Computed values

Within GGA-PBEsol, Ca3ZrTa3N8 (R-3m) is found to have a DOS within ~0.4 eV of EF of 0.145 states/eV per atom.
Ti17AlS18 (R3m) was studied in GFN1-xTB (tight binding), where its DOS within ~0.4 eV of EF equals 2.406 states/eV per atom.
Ba4Au3Zn (Pmm2) was studied in LDA, where its DOS within ~0.4 eV of EF equals 0.689 states/eV per atom.
Ca2Au3Zn6 (P31m) was studied in SOGGA, where its DOS within ~0.4 eV of EF equals 0.405 states/eV per atom.
Within vdW-DF-C09, a neutral Ni vacancy in Ca3Ni4Sn4 (I-43m) (33-atom cell) is found to have a DOS within ~0.4 eV of EF of 0.634 states/eV per atom.
Fe2B (I4/mcm) was studied in HSE, where its DOS within ~0.4 eV of EF equals 0.308 states/eV per atom, its spin polarisation of the electronic states near the Fermi level equals -23.32 % and its maximum site-projected spin moment equals 2.951 μB. In the lab, Fe2B (I4/mcm) shows an ordered moment of 1.9 μB (tetragonal CuAl2-type, for Fe).
Within r²SCAN, the point defect Nb_Al in Cr3Si-type Mo3Al (12.5% Nb-doped) is found to have a DOS within ~0.4 eV of EF of 0.474 states/eV per atom.
The neutral point defect Ga_i in Sr2Au4Ga3Al (P-4m2) (supercell size: 30 atoms) was studied in HSE, where its DOS within ~0.4 eV of EF equals 0.339 states/eV per atom.
Within MS0, Ga substituting for Si (site 1 of 2) in HfWSi2C4 (P3m1) (1 in 8) is found to have a DOS within ~0.4 eV of EF of 0.315 states/eV per atom.
Within r²SCAN, Cu4TiSiSe2Te4 (Cm) is found to have a DOS within ~0.4 eV of EF of 0.469 states/eV per atom.
Within BEEF-vdW, the neutral point defect V_Si (site 1 of 3) in La2RuNi3Si4 (P-4m2) (supercell size: 30 atoms) is found to have a DOS within ~0.4 eV of EF of 0.578 states/eV per atom.
A neutral Cu-on-Ru antisite in RuCuAl6 (P2/m) (32-atom cell) was studied in r²SCAN, where its DOS within ~0.4 eV of EF equals 0.376 states/eV per atom.
Within LDA, the neutral point defect La_i in La2Pt3AuAl4 (P-4m2) (supercell size: 40 atoms) is found to have a DOS within ~0.4 eV of EF of 0.563 states/eV per atom.
Within GGA-PBEsol, HgCu2SbS4 (Fmm2) is found to have a DOS within ~0.4 eV of EF of 0.321 states/eV per atom.
A neutral N interstitial in TaNb6In (Pm-3) (32-atom cell) was studied in HSE, where its DOS within ~0.4 eV of EF equals 0.651 states/eV per atom.
The point defect B_N (next to 2 Nb and 4 Ti) in Ti3Nb2C2N3 (I4/mmm) (1 out of 15) was studied in r²SCAN+D3(BJ)-ATM, where its DOS within ~0.4 eV of EF equals 0.366 states/eV per atom.